Computed values

Q: What does r2SCAN give for YRu2Si2 (I4/mmm)?
A: The volume is 17 Å³/atom.

Q: What does r2SCAN give for SmAsO4 (I41/a)?
A: The donor level depth EC − ED (hydrogenic model) is 63.52 meV, the aB* of a hydrogen-like donor is 9.5 Å and the static dielectric constant for point-charge screening is 12.1.

Task: estimate the r2SCAN+rVV10, without spin-orbit coupling, averaged at 300 K, over all directions result for ScInS3 (I4_1/amd).
Answer: average hole effective mass 2.90 mₑ

Task: estimate the DD-r2SCANH with spin-orbit coupling result for InGeSe3 (P-31m).
Answer: excess of the smallest direct bandgap over the fundamental bandgap at the DD-r2SCANH level 0.34 eV

Q: What does r2SCAN+rVV10 give for MnGa3(NO2)4(NO3)16(110) (P1) (remark: perhaps lowered by a distortion)?
A: The surface energy σ is 0.2 J m-2.

Task: estimate the PBEsol result for Zr4ZnGa10Al (P4mm) (face: (0 0 1)).
Answer: ⟨γ⟩_Wulff 1.41 J m-2, degree of flatness of the equilibrium particle shape 1.07, crystal elongation from the Wulff construction 1, sphericity of the Wulff shape 0.94, energy of formation of a 5 nm nanocrystal -0.338 eV per atom and proportion of the equilibrium crystal habit covered by {001} faces 13.2 %

Q: What does revTPSS give for AlHf4N3 (P6_3/mmc)?
A: The magnetic moment per atom is 0.0 μB per atom.

Q: What does r2SCAN+rVV10 give for MgAgSb (I-4c2)?
A: The bulk modulus B is 66 GPa.

Q: What does r2SCAN+rVV10 give for Ag8Cd4CoSn3Se12S4 (Cm)?
A: The volume is 26 Å³/atom.

Q: What does r2SCAN give for MnCo(101) (P4/mmm)?
A: The surface energy σ is 2.3 J m-2.

Q: What does r2SCAN give for NiCu3 (Cmmm)?
A: The volume is 11 Å³/atom.

Q: What does r2SCAN+rVV10, harmonic give for Bi3InS6 (P2_1/m)?
A: The r2SCAN wavenumber of the lowest Γ-point optical phonon (negative when imaginary) is 21 cm⁻¹, the r2SCAN wavenumber of the highest optical mode at Γ excluding the non-analytical term is 315 cm⁻¹, the minimum r2SCAN phonon frequency at cell-doubling zone-boundary points (negative if imaginary) is 13 cm⁻¹, the frequency of the leading phonon instability in r²SCAN (negative, 0 if no mode is unstable) is 0 cm⁻¹, the highest lattice vibrational frequency from the r2SCAN meta-GGA is 315 cm⁻¹ and the mean vibrational frequency from the r²SCAN functional is 163 cm⁻¹.

Task: estimate the G0W0 with spin-orbit coupling result for Rb4Au6Se3S2 (P-62c).
Answer: calculated energy band gap 2.8 eV

Task: estimate the PBEsol result for Zr3TiN4 (R-3m).
Answer: modulus of elasticity in shear 166 GPa and tensile modulus 415 GPa

Task: estimate the r2SCAN result for Sc3Tl (Pm-3m).
Answer: bulk modulus B 66 GPa

Q: What does r2SCAN+rVV10 give for ScAsTe3 (P2_1/m)?
A: The calculated energy band gap is 0.6 eV.

Q: What does G0W0 from r2SCAN, before the exciton give for Ba3Sr4O7 (R-3m)?
A: The calculated QP gap Eg (G₀W₀, no e–h interaction) is 4.73 eV.

Q: What does G0W0 from r2SCAN (with r2SCAN's spin-orbit coupling added) give for gamma-indium sesquiselenide?
A: The calculated spin-orbit-corrected G0W0 minimum direct gap is 2.17 eV and the calculated energy difference between the lowest direct and fundamental quasiparticle gaps (G₀W₀ including spin–orbit coupling) is 0.00 eV.

Q: What does HSEsol give for BiIn7As8S32 (I-4)?
A: The calculated E_gap with SO coupling is 1.91 eV, the ρ is 3.54 g cm⁻³ and the ΔE vs. competing phases is 93 meV per atom.

Task: estimate the r2SCAN result for ScRh16Pt7 (Cm).
Answer: bulk modulus B 265 GPa

Q: What does r2SCAN+rVV10 give for Sc9Tl3C2 (P-3m1)?
A: The formation energy from the elements is -0.6 eV per atom.

Q: What does r2SCAN give for SrMg2Pd (Cmcm)?
A: The ρ is 3.98 g cm⁻³, the ΔE vs. competing phases is -16 meV per atom, the crystal binding energy relative to isolated atoms is 2.78 eV per atom and the Fermi-level density of states is 0.60 per eV per atom.

Task: estimate the r2SCAN result for K3SbSeS3(11-20) (R3c).
Answer: valence band maximum below the vacuum level 4.3 eV

Task: estimate the r2SCAN result for InAl2P3(33-1) (Cc).
Answer: surface energy σ 0.9 J m-2

Task: estimate the r2SCAN result for LaN (lanthanum mononitride) (I4mm).
Answer: modulus of elasticity in shear 50 GPa and tensile modulus 132 GPa

Q: What does r2SCAN give for zincite (zinc monoxide)?
A: The ρ is 5.72 g cm⁻³, the ΔE vs. competing phases is -971 meV per atom and the crystal binding energy relative to isolated atoms is 3.79 eV per atom.
Experimentally, it has a density of 5.6 g/cm³ (zincite) and a cohesive energy of 728.18 kJ/mol (standard enthalpy of atomisation at 298 K).

Q: What does r2SCAN give for the (111) surface of Zr6PtGa (Pm-3) (remark: on (111), with the saddle 0.83 eV below the gas)?
A: The energy barrier for dissociating gaseous H2S on the surface (r²SCAN) is 0.00 eV.

Task: estimate the HSE06 result for Ti2Si2O7 (C2/m).
Answer: calculated minimum vertical gap between the valence and conduction bands 3.18 eV and ρ 3.62 g cm⁻³

Q: What does r2SCAN give for Cu14ZnIn(110) (P4/mmm)?
A: The surface energy σ is 1.5 J m-2.

Q: What does HSE06 give for double perovskite strontium aluminum niobate?
A: The calculated energy band gap is 4.6 eV.

Task: estimate the r2SCAN+U result for La2NiRuO6 (P21/c).
Answer: volume 12 Å³/atom
When it is measured, the volume is 12.28 Å³/atom (diffraction).

Task: estimate the RPBE result for FeCoAl(01-12) (P3m1).
Answer: adsorption energy of intact N2 (RPBE) -0.45 eV